DFT results

Crystal, Space group, Case, Functional, Remark, Result, experiment
tetragonal BiTeS₂O, #129, "neutral vacant oxygen site, 40-atom cell", TM, -, density of states within about 0.4 eV of the Fermi energy 0.190 states/eV per atom, -
ZrTaNi4, F-43m, -, BEEF-vdW, -, density of states within about 0.4 eV of the Fermi energy 1.272 states/eV per atom, -
Nb₄AlC₃ MAX phase, -, "silicon incorporated on the carbon sublattice (site 1 of 2), 4.17% Si", DFT-HSE06, -, density of states within about 0.4 eV of the Fermi energy 0.256 states/eV per atom, -
hexagonal Nb₃Te₄, #176, "molybdenum incorporated on the niobium sublattice, 1 in 12", DFT-r2SCAN, -, density of states within about 0.4 eV of the Fermi energy 0.382 states/eV per atom, -
rhombohedral Ti₄N₃, #166, "sulfur incorporated on the nitrogen sublattice (site 2 of 2), 1 in 12", rev-vdW-DF2, "doubtful: the average over energy may be far from the value at the Fermi level itself, and can even change the other way", density of states within about 0.4 eV of the Fermi energy 0.507 states/eV per atom, -
YAuSi, P63/mmc, -, TM, -, density of states within about 0.4 eV of the Fermi energy 0.455 states/eV per atom, -
tetragonal Rh₄Ni, #87, "neutral nickel on the rhodium site, 30-atom cell", DFT-HSE06, -, density of states within about 0.4 eV of the Fermi energy 1.047 states/eV per atom, -
Fe2Al3Si, Fd-3m, "In substituting for Fe, 1 in 8", r2SCAN+rVV10, "doubtful: the average over energy may be far from the value at the Fermi level itself, and can even change the other way", density of states within about 0.4 eV of the Fermi energy 0.481 states/eV per atom, -
trigonal ordered Ta₀.₅Nb₀.₅W₂, #164, "lead incorporated on the tantalum sublattice, 1 in 6", optB88-vdW, -, density of states within about 0.4 eV of the Fermi energy 0.519 states/eV per atom, -
A15 V₃Pd, #223, "cadmium incorporated on the vanadium sublattice, 1 in 24", r2SCAN+rVV10, -, density of states within about 0.4 eV of the Fermi energy 1.132 states/eV per atom, -
rhombohedral Co₄ZnSi₃, #146, "neutral vacant silicon site, 32-atom cell", DFT-r2SCAN, -, density of states within about 0.4 eV of the Fermi energy 0.421 states/eV per atom; spin polarization around the Fermi energy -27.15 %; maximum local spin moment 1.378 μ_B, -
MnPd9Au2, P4/mmm, "Ag substituting for Au, 1 in 4", WC, -, density of states within about 0.4 eV of the Fermi energy 1.054 states/eV per atom; spin polarization around the Fermi energy 2.20 %; maximum local spin moment 3.914 μ_B, -
tetragonal La₂PdZnAs₂O₂, #115, -, vdW-DF3-opt2, -, density of states within about 0.4 eV of the Fermi energy 0.401 states/eV per atom, -
CsCl-type RuSi, Pm-3m, "Pb substituting for Ru, 12.5% Pb", DFT-PBEsol, -, density of states within about 0.4 eV of the Fermi energy 0.603 states/eV per atom, -
monoclinic Hf₂ZrVSe₈, #10, "tantalum incorporated on the hafnium sublattice (site 1 of 2), 1 in 4", DFT-PBEsol, -, density of states within about 0.4 eV of the Fermi energy 0.289 states/eV per atom; spin polarization around the Fermi energy 61.04 %; total magnetization of the cell 3.006 μ_B; maximum local spin moment 1.919 μ_B, -
monoclinic IrNi₇GeSi₇, #6, -, DFT (LDA), -, density of states within about 0.4 eV of the Fermi energy 0.281 states/eV per atom, -
tetragonal Cs₂AgPbBr₆, #87, -, rev-vdW-DF2, -, density of states within about 0.4 eV of the Fermi energy 0.181 states/eV per atom, -
monoclinic ordered NiSe₁.₅S₀.₅, #12, -, DFT (LDA), -, density of states within about 0.4 eV of the Fermi energy 0.497 states/eV per atom, -
Y2HfPt3Si4, P-4m2, -, r2SCAN-L, -, density of states within about 0.4 eV of the Fermi energy 0.333 states/eV per atom, -
Ti2WMoTe8, P-6m2, "neutral Mo vacancy, 48-atom cell", DFT-r2SCAN, -, density of states within about 0.4 eV of the Fermi energy 0.462 states/eV per atom, -
tetragonal BaAuZn₂Ge, #107, "silver incorporated on the gold sublattice, 1 in 5", DFT (LDA), -, density of states within about 0.4 eV of the Fermi energy 0.387 states/eV per atom, -
rhombohedral LaB₂C, #166, "neutral boron on the carbon site, 48-atom cell", DFT-PBEsol, -, density of states within about 0.4 eV of the Fermi energy 0.305 states/eV per atom, -
triclinic NaNi₂In₂, #2, -, HISS, -, density of states within about 0.4 eV of the Fermi energy 0.333 states/eV per atom, -
orthorhombic Sr₂Ag₃Zn₄Sn, #21, "nickel incorporated on the zinc sublattice (site 1 of 3), 1 in 12", DFT-PBEsol, -, density of states within about 0.4 eV of the Fermi energy 0.456 states/eV per atom, -
YNi2Zn4, P42/mnm, -, optPBE-vdW, -, density of states within about 0.4 eV of the Fermi energy 0.437 states/eV per atom, -
Nb2VRu6Zn3, Immm, -, HSE03, -, density of states within about 0.4 eV of the Fermi energy 0.670 states/eV per atom; ΔH_mix relative to NbRu₂Zn (Fm3̄m) and VRu₂Zn (Fm3̄m) 3.343 meV/atom, -
Au8In, C2/m, "neutral Au vacancy (site 2 of 3), 27-atom cell", DFT-HSE06, -, density of states within about 0.4 eV of the Fermi energy 0.245 states/eV per atom, -
hexagonal HfZr₂N₃, #187, "neutral vacant nitrogen site (site 3 of 3), 48-atom cell", mBEEF, -, density of states within about 0.4 eV of the Fermi energy 0.272 states/eV per atom, -
Zr2In9, P-3m1, "Ta substituting for Zr, 1 in 6", r2SCAN+SOC, -, density of states within about 0.4 eV of the Fermi energy 0.406 states/eV per atom, -
cubic Ba₂CoTaO₆, #225, "hafnium incorporated on the tantalum sublattice, 1 in 4", DFT-r2SCAN, -, density of states within about 0.4 eV of the Fermi energy 0.219 states/eV per atom; spin polarization around the Fermi energy -46.98 %; total magnetization of the cell 16.71 μ_B; maximum local spin moment 3.169 μ_B, -
monoclinic Sr₃Mg₂Zn₇, #12, -, DFT-r2SCAN, -, density of states within about 0.4 eV of the Fermi energy 0.476 states/eV per atom, -
tetragonal WV₂O₆, #136, -, r2SCAN-L, -, density of states within about 0.4 eV of the Fermi energy 0.444 states/eV per atom; spin polarization around the Fermi energy 97.36 %; maximum local spin moment 1.746 μ_B, "ordered moment 0.9 μB (for V, neutron powder diffraction)"